At the optB88-vdW level, NbSnS3Se [P3m1] shows a density of electronic states g(E) within roughly 0.2 eV on either side of the Fermi level of 0.514 states/eV per atom.

At the DFT (PBEsol) level, NiAs-type MoN [P63/mmc] shows a density of electronic states g(E) within roughly 0.2 eV on either side of the Fermi level of 0.467 states/eV per atom.

According to DFT (PBEsol), NbMoAs2 [Pmm2] has a density of electronic states g(E) within roughly 0.2 eV on either side of the Fermi level of 0.427 states/eV per atom and an average electron speed at the Fermi level of 4.026 10⁵ m/s.

According to rev-vdW-DF2, TaMoS3Se [P3m1] (+1% biaxial strain in the (0001) plane, other dimensions held) has a density of electronic states g(E) within roughly 0.2 eV on either side of the Fermi level of 0.449 states/eV per atom.

According to WC, AlBNSb [P3m1] (at 5 GPa) has a density of electronic states g(E) within roughly 0.2 eV on either side of the Fermi level of 0.105 states/eV per atom.

At the revTPSS level, Ni2NCl [P-4m2] (remark: doubtful) shows a density of electronic states g(E) within roughly 0.2 eV on either side of the Fermi level of 0.437 states/eV per atom.

At the DFT (PBEsol) level, Fe3CoNi [Fmm2] (-3.6% biaxial strain in the (100) plane, other dimensions held) (remark: doubtful) shows a density of electronic states g(E) within roughly 0.2 eV on either side of the Fermi level of 1.075 states/eV per atom and a strain energy Es of 42.37 meV/atom.

At the DFT (PBEsol) level, NaSr2CBr [P4mm] shows a density of electronic states g(E) within roughly 0.2 eV on either side of the Fermi level of 0.320 states/eV per atom.

According to r2SCAN meta-GGA, fcc cobalt has a density of electronic states g(E) within roughly 0.2 eV on either side of the Fermi level of 0.647 states/eV per atom, an average electron speed at the Fermi level of 5.391 10⁵ m/s, a spin polarization ratio near the Fermi energy of -60.81 %, a Hill shear modulus of 108.9 GPa, a Young's modulus (Voigt–Reuss–Hill average) of 279.3 GPa and an elastic stiffness c11 of 289.5 GPa. In the lab, it shows a Young's modulus of 199.7 GPa (β (fcc), 298 K) and a C11 of 225 GPa (298 K). In the lab, Co (P63/mmc) shows a shear modulus of 74.82 GPa (polycrystal, 298 K).

According to r2SCAN meta-GGA, CsCl-type ZrRh has a density of electronic states g(E) within roughly 0.2 eV on either side of the Fermi level of 0.914 states/eV per atom and an average electron speed at the Fermi level of 5.697 10⁵ m/s.

At the WC level, PtNiSi2 [Pmn2_1] shows a density of electronic states g(E) within roughly 0.2 eV on either side of the Fermi level of 0.289 states/eV per atom.

At the WC level, PtNiGe [Pm] shows a density of electronic states g(E) within roughly 0.2 eV on either side of the Fermi level of 0.276 states/eV per atom.

According to r2SCAN meta-GGA, YReSi [P4/nmm] has a density of electronic states g(E) within roughly 0.2 eV on either side of the Fermi level of 0.763 states/eV per atom.

According to PBEsol+D3(BJ), Cu2Cd2N [P4/mmm] has a density of electronic states g(E) within roughly 0.2 eV on either side of the Fermi level of 0.369 states/eV per atom.

At the LAK level, BaSrNb2O6 [P4/mmm] shows a density of electronic states g(E) within roughly 0.2 eV on either side of the Fermi level of 0.270 states/eV per atom.

At the DFT (PBEsol) level, Ba2PrSbO6 [Fm-3m] (+2.4% biaxial strain in the (110) plane, other dimensions held) (remark: doubtful: the average over energy may be far from the value at the Fermi level itself, and can even change the other way) shows a density of electronic states g(E) within roughly 0.2 eV on either side of the Fermi level of 0.576 states/eV per atom.

At the WC level, BaCu3Ga4 [P4/mmm] (+1.5% biaxial strain in the (001) plane, other dimensions held) shows a density of electronic states g(E) within roughly 0.2 eV on either side of the Fermi level of 0.447 states/eV per atom.

According to DFT (PBEsol), fluorite-type Al2Cu (-1.5% biaxial strain in the (001) plane) has a density of electronic states g(E) within roughly 0.2 eV on either side of the Fermi level of 0.280 states/eV per atom, an average electron speed at the Fermi level of 11.29 10⁵ m/s, a strain energy Es of 3.941 meV/atom and an average in-plane stress (σxx + σyy)/2 (tensile > 0) of -2.811 GPa.

According to DFT-LDA, TaSiC2 [R3m] has a density of electronic states g(E) within roughly 0.2 eV on either side of the Fermi level of 0.389 states/eV per atom, an average electron speed at the Fermi level of 3.714 10⁵ m/s, a Hill shear modulus of 95.76 GPa, a Young's modulus (Voigt–Reuss–Hill average) of 250.8 GPa, an elastic stiffness c11 of 409.6 GPa and an elastic stiffness c12 of 128.2 GPa.

According to DFT-LDA, IrRhCo2 [P2/m] has a density of electronic states g(E) within roughly 0.2 eV on either side of the Fermi level of 1.638 states/eV per atom, a spin polarization ratio near the Fermi energy of -37.63 % and a maximum spin magnetic moment on a single atom of 1.687 Bohr magnetons.

According to DFT-LDA, MnAg [R-3m] (remark: not the ground state) has a density of electronic states g(E) within roughly 0.2 eV on either side of the Fermi level of 0.989 states/eV per atom, an average electron speed at the Fermi level of 3.397 10⁵ m/s, a spin polarization ratio near the Fermi energy of -58.58 % and a maximum spin magnetic moment on a single atom of 3.412 Bohr magnetons.

According to DFT (PBEsol), PbPtAs2 [R3m] (at 4 GPa) has a density of electronic states g(E) within roughly 0.2 eV on either side of the Fermi level of 0.457 states/eV per atom and an average electron speed at the Fermi level of 6.016 10⁵ m/s.

According to r2SCAN meta-GGA, Fe2PtNi [Cmmm] (-3% biaxial strain in the (010) plane) has a density of electronic states g(E) within roughly 0.2 eV on either side of the Fermi level of 0.517 states/eV per atom, a spin polarization ratio near the Fermi energy of -48.05 % and a maximum spin magnetic moment on a single atom of 2.921 Bohr magnetons.

At the WC level, TiVC2 [R-3m] shows a density of electronic states g(E) within roughly 0.2 eV on either side of the Fermi level of 0.412 states/eV per atom and an average electron speed at the Fermi level of 4.157 10⁵ m/s.